Calculated properties

hcp Li in P63/mmc by PBEsol -> volume 20.2 Å³/atom [measured: volume 21.34 Å³/atom (78 K, diffraction)]
Au2 Ga2 Pd3 in C2/m, -2% uniaxial strain along [001] by HSE06 (remark: doubtful: the cells may differ in a second way, such as a distortion that only some of them made, so their differences needn't come from the stated change) -> volume 16.0 Å³/atom
Zn6STe5 in P3m1, +3% biaxial strain in the (10-10) plane by Stillinger-Weber (force field) -> volume 27.7 Å³/atom
Fe6 Ga1 Si1 in P-6m2 by r2SCAN -> volume 11.8 Å³/atom